Cs2ZnSnCl6 in Fm-3m by vdW-DF3-opt2 -> computed band gap E_g 1.8 eV
LiNi2P2 in I4/mmm, +4.5% biaxial strain in the (001) plane by HSE06 (remark: without LO-TO splitting) -> ω_max(Γ) 462 cm⁻¹
HfTi4Mn in C2/m by HSE06 -> DOS within ~0.2 eV of E_F 0.453 states/eV per atom, G_H 81.72 GPa, Young's modulus E in the Hill approximation 204.0 GPa, Hill-averaged Poisson ratio 0.248, speed of sound (longitudinal, polycrystalline) 5.875 km/s, S-wave velocity of the polycrystalline material 3.400 km/s
orthorhombic S2Si in Ibam by PET-MAD-S 1.6+D3(BJ) (machine-learned potential) -> mean atomic volume 25 Å3/atom; vs measured: volume = 24.65 Å³/atom (diffraction)
Ni2PdPt in P4/mmm, with the lattice vectors of FePtNi2 by SevenNet-0 (machine-learned potential) -> lowest ω_opt(Γ) (< 0 if imaginary) 89.30 cm⁻¹
IrMoO6Ru in P3m1 by HSE06 -> DOS within ~0.2 eV of E_F 0.161 states/eV per atom, spin polarization near the Fermi level 20.15 %, elastic modulus C11 400.1 GPa, elastic modulus C12 366.1 GPa, elastic modulus C13 202.1 GPa, elastic modulus C33 558.6 GPa
MgZnS2 in I41/amd by AM05 -> enthalpy of formation -0.9 eV atom⁻¹
CaCoIrSi2 in I-4m2 by PBEsol (remark: without LO-TO splitting) -> ω_max(Γ) 428 cm⁻¹
Ge3Pb2C3 in Fmm2 by HSE12+SOC -> mean atomic volume 17 Å3/atom
TiMnGa in I4mm by PET-OMat-S (machine-learned potential) -> bulk modulus 151 GPa
CaNi2B2 in C2/c by MACE-MPA-0 (machine-learned potential) (remark: without LO-TO splitting) -> ω_max(Γ) 681 cm⁻¹
Cu2SnSr in R-3m by PBEsol (remark: without LO-TO splitting) -> ω_max(Γ) 207 cm⁻¹
GaN in P4_2/mnm by PBEsol (remark: without LO-TO splitting) -> ω_max(Γ) 730 cm⁻¹; vs measured: GaN (F-43m): highest zone-centre phonon = 552 cm⁻¹
W3Mo in Ama2 by r²SCAN -> e-ph coupling constant 0.262, average distance an electron travels between collisions at 300 K 11.15 nm
CsF2 in I4/mmm by PET-OMat-S (machine-learned potential) (remark: doubtful: it relaxed to a cell whose proportions differ from the given one's by over 8%) -> mean atomic volume 25 Å3/atom
ordered Hg0.5Mg0.5Se in Pmc2_1, (001) in-plane biaxial strain of +1.2% by PBEsol -> computed smallest direct gap 0.667 eV
C5GeSi5Sn in P3m1, under an applied pressure of 20 GPa by r²SCAN -> lowest ω_opt(Γ) (< 0 if imaginary) 66.43 cm⁻¹
Sr2MgCdAl8 in Immm by r²SCAN -> enthalpy of formation -0.1 eV atom⁻¹
ordered In0.2Ga0.8Sb in R3m by r²SCAN (remark: doubtful: the gap is so narrow that the bands may be crossed or inverted) -> computed band gap E_g 0.1 eV
CaPt2SnV in I-4m2 by r2SCAN+SOC -> enthalpy of formation -0.6 eV atom⁻¹
BaCu3O5Sr in Amm2, (001) in-plane biaxial strain of -2% by MS1 -> DOS within ~0.2 eV of E_F 0.309 states/eV per atom
CuPbRhTi in F-43m by MACE-MPA-0 (machine-learned potential) (remark: doubtful: the cell is unstable against strain in DFT) -> elastic modulus C11 132.2 GPa, elastic modulus C12 139.7 GPa, elastic modulus C44 35.26 GPa
Sr2BiSbO6 in R-3 by HSE06 -> unit cell dimension a 5.988 angstrom, c-axis lattice parameter 14.24 angstrom, volumetric mass density 6.784 g/cm3, ⟨d_NN⟩ 2.127 angstrom
CrFeSe2 in P-4m2 by PBEsol+DMFT (remark: not the ground state) -> computed band gap E_g 0.0 eV